Simulation summary

crystal; symmetry; system; method; remark; result; measured
BrH₃K₄; Pm-3m; -; DFT (PBEsol); -; enthalpy of formation -0.56 eV/atom; -
normal spinel magnesium aluminum oxide; -; -3% (001) biaxial strain; rigid-ion Morse (force field); -; average volume per atom 9.2 Å3/atom; unstrained MgAl2O4 (Fd-3m): volume = 9.45 Å³/atom (diffraction)
mercury(II) bromide (HgBr₂); R-3m; -; r2SCAN+D3(BJ); -; theoretical band gap E_g 1.97 eV; HgBr2 (Cmc21): band gap = 3.3 eV
zinc-blende ZnSe; -; [001] axis strained uniaxially by -2.4%; RPBE+D3; -; "strain energy 1.668 meV per atom; uniaxial stress (tension positive) -0.920 GPa"; -
WC-type tantalum monocarbide; P-6m2; -; vdW-DF-C09; -; "DOS within ~0.2 eV of E_F 0.810 states/eV per atom; mean Fermi velocity ⟨v_F⟩ 3.767 10⁵ m/s"; -
ordered CdTe₀.₅Se₀.₅; Cm; -; DFT (PBEsol); -; "average nearest-neighbor distance around Se (CN = 4) 2.665 Å; average nearest-neighbor distance around Te (CN = 4) 2.789 Å"; -
scandium nickel silicide (ScNi₂Si₂); Fmmm; -; DFT (PBEsol); -; average volume per atom 13.6 Å3/atom; -
half-Heusler zirconium nickel tin; -; -; r2SCAN meta-GGA; without LO-TO splitting; ω_max(Γ) 227 1/cm; -
ordered Ga₀.₇₅Al₀.₂₅N; I-42m; -; HSE06@PBE; -; theoretical direct gap E_g,dir 3.635 eV; Ga0.75Al0.25N (alloy, P63mc): band gap = 3.95 eV (film, 106 nm, 300 K, spectroscopic ellipsometry)
Ru₂CuAl intermetallic; Pmm2; -; PW91; -; "DOS within ~0.2 eV of E_F 0.929 states/eV per atom; mean Fermi velocity ⟨v_F⟩ 2.849 10⁵ m/s"; -
Li; Im-3m; started as bcc; r2SCAN meta-GGA; -; theoretical band gap E_g 0.00 eV; band gap = 0 eV (bcc, a metal, no gap)
fluorite-type platinum dialuminide; Fm-3m; -; LAK; -; average volume per atom 17.3 Å3/atom; volume = 17.20 Å³/atom (diffraction)